At the revPBE level, Pb2SrHfO6 (Fm-3m) shows a density of states within about 0.2 eV of the Fermi level of 1.340 states/eV per atom.
According to DFT (PBE), GaY3N4 (P-43m) (remark: without LO-TO splitting) has a highest zone-center phonon of 563 cm-1.
According to PW91, Cu4AgCl5 (Immm) (remark: doubtful: it relaxed to a cell whose proportions differ from the given one's by over 8%) has a volume of 17.7 Å³/atom.
At the AIREBO (force field) level, cubic diamond (C) (-1% biaxial strain in the (001) plane) shows a lowest optical phonon at the zone centre (negative if imaginary) of 1624 cm⁻¹.
According to PET-OMat-S (machine-learned potential), NiCoIrAl3 (P4mm) has a formation energy of -0.73 eV/atom.
According to DFT (r2SCAN), B2NSb (P3m1) has a density of states within about 0.2 eV of the Fermi level of 0.214 states/eV per atom and a mean Fermi velocity of 4.479 10⁵ m/s.
In the lab, unstrained Si3N4 (P31c) shows an optical gap of 5.6 eV (powder, diffuse reflectance edge). According to DFT (PBE), alpha-Si3N4 (-1% biaxial strain in the (10-10) plane) has a calculated band gap of 4.64 eV.
According to SevenNet-l3i5 (machine-learned potential), an atomically thin sheet of GaS has a mean in-plane Young's modulus of the sheet of 58.80 N/m.
At the LDA (VWN) level, L12 PdFe3 (Pm-3m) shows a density of states within about 0.2 eV of the Fermi level of 1.167 states/eV per atom, a spin polarisation near the Fermi level of -72.92 % and a largest spin moment on one atom of 2.714 μB.
According to GFN1-xTB (tight binding), Ga4Al4P7As (P3m1) has a volume of 22.0 Å³/atom.
According to DFT (r2SCAN), Ga3AlAs4 (P-4m2) has a transverse speed of sound in a polycrystal of 3.103 km/s and an elastic Debye temperature of 361.2 K.
In experiments on unstrained LiMnO2 (Pmmn), the volume is 9.26 Å³/atom (diffraction). At the SevenNet-0 (machine-learned potential) level, LiMnO2 (Fddd) (-0.75% biaxial strain in the (001) plane) shows a volume of 9.7 Å³/atom.